- Fe8P (R-3, rhombohedral): DFT (r2SCAN) largest atomic magnetic moment 2.74 μ_B, magnetization 2.32 T, abs(P(EF)) 39 %, min(E_non-FM) − EFM 220 meV per magnetic atom
- MnBe2 (P63/mmc, hexagonal): DFT (PBE) largest atomic magnetic moment 1.17 μ_B, magnetization 0.00 T, abs(P(EF)) 0.0 %, min(E_non-FM) − EFM -28 meV per magnetic atom
- RbMnF4 (P21/c, monoclinic): DFT (PBE) largest atomic magnetic moment 3.16 μ_B, magnetization 0.47 T, min(E_non-FM) − EFM 0.0 meV per magnetic atom; vs lab value: RbMnF4 (phase not stated): ordered moment = 2.97 μB (for Mn, 1.5 K, neutron powder diffraction)
- PtV2Br6 (P-31m, trigonal): r2SCAN+U+rVV10 largest atomic magnetic moment 2.58 μ_B, magnetization 0.00 T
- La3Fe2Ti2O12 (R3): DFT (r2SCAN) largest atomic magnetic moment 3.85 μ_B, magnetization 0.00 T, min(E_non-FM) − EFM -1 meV per magnetic atom
- K4MnO3I2 (C2/m, monoclinic): r2SCAN+rVV10 largest atomic magnetic moment 2.40 μ_B, magnetization 0.00 T, min(E_non-FM) − EFM -166 meV per magnetic atom
- AgF2 (P42/mnm, tetragonal): DFT (r2SCAN) largest atomic magnetic moment 0.47 μ_B, magnetization 0.00 T, min(E_non-FM) − EFM -34 meV per magnetic atom; vs lab value: AgF2 (orthorhombic, Pbca): ordered moment = 0.66 μB (for Ag, 4.2 K)
- lepidocrocite (FeO(OH)) (Cmc21, orthorhombic): r2SCAN+U+rVV10 largest atomic magnetic moment 3.96 μ_B, magnetization 0.00 T, min(E_non-FM) − EFM -103 meV per magnetic atom; vs lab value: FeO(OH) (Pnma): ordered moment = 4.45 μB (for Fe, at 15 K, by neutron diffraction, on a powder); FeO(OH) (goethite, Pnma): saturation magnetisation = 0.0025 T (weak parasitic ferromagnetism, approximate)
- MnReBr6 (P-31m, trigonal): r2SCAN+U+rVV10 largest atomic magnetic moment 4.48 μ_B, magnetization 0.00 T, min(E_non-FM) − EFM -82.9 meV per magnetic atom
- Cs6Fe4O7Se2 (P-3m1, trigonal): r2SCAN+rVV10 largest atomic magnetic moment 3.42 μ_B, magnetization 0.00 T, min(E_non-FM) − EFM -485 meV per magnetic atom
- Co2GeSiS6 (P42cm, tetragonal): DFT (r2SCAN) largest atomic magnetic moment 2.19 μ_B, magnetization 0.00 T, min(E_non-FM) − EFM -131.7 meV per magnetic atom
- Li2CoS2 (I-4m2): r2SCAN+rVV10 largest atomic magnetic moment 2.37 μ_B, magnetization 0.21 T, min(E_non-FM) − EFM -131 meV per magnetic atom
- Na2UF6 (P4/nmm): r2SCAN+U (remark: the magnetic order is undecided) largest atomic magnetic moment 1.68 μ_B, magnetization 0.00 T, min(E_non-FM) − EFM 0.0 meV per magnetic atom
- Na7CuF9 (R3m, rhombohedral): DFT (r2SCAN) largest atomic magnetic moment 0.74 μ_B, magnetization 0.00 T, min(E_non-FM) − EFM -2 meV per magnetic atom
- NaCuVF6 (Pc, monoclinic): DFT (r2SCAN) largest atomic magnetic moment 1.33 μ_B, magnetization 0.11 T, min(E_non-FM) − EFM -74.9 meV per magnetic atom
- GaMo4S8 (F-43m): DFT (r2SCAN) (remark: the magnetic order is undecided) largest atomic magnetic moment 0.18 μ_B, magnetization 0.05 T, min(E_non-FM) − EFM 1 meV per magnetic atom